First-principles data

formula & space group & system & functional & atomic volume [A^3/atom] & experiment \\
\hline
ScAl$_2$N$_3$ & P3m1 & at a pressure of 8 GPa & r2SCAN & 11.3 & - \\
ZrSiN2O & Cc & - & PET-OMAD-S (machine-learned potential) & 15.3 & - \\
Ti$_4$Zr$_4$Bi$_3$Sb & Amm2 & - & HSEsol & 21.0 & - \\
lutetium disilicate & Fd$\bar{3}$m & - & r2SCAN & 9.8 & Lu2Si2O7 (C2/m): volume = 12.51 Å³/atom (293 K, diffraction) \\
ZrCoSi$_2$ & R$\bar{3}$m & - & PBEsol & 14.2 & - \\
CoPt$_5$Cu$_6$ & P$\bar{6}$2m & - & EAM (force field) & 12.5 & - \\
YAlN$_2$ & P3m1 & -1.5% equibiaxial strain in (10$\bar{1}$0) & PBEsol & 13.9 & - \\
InAl$_6$P$_7$ & Imm2 & - & HSE06 & 21.2 & - \\
Ba$_3$Ti$_2$Te$_6$ & I4/mmm & - & MACE-MPA-0 (machine-learned potential) & 36.6 & - \\
SnSi$_3$ & P$\bar{6}$m2 & uniaxial strain ε = +1% along [0001] & PET-OMat-S (machine-learned potential) & 24.1 & - \\
SrMg$_2$P$_2$ & P$\bar{3}$m1 & - & PBEsol & 22.8 & - \\
tantalum digermanide & I4/mmm & - & optB88-vdW & 17.0 & TaGe2 (P6222): volume = 15.79 Å³/atom (diffraction) \\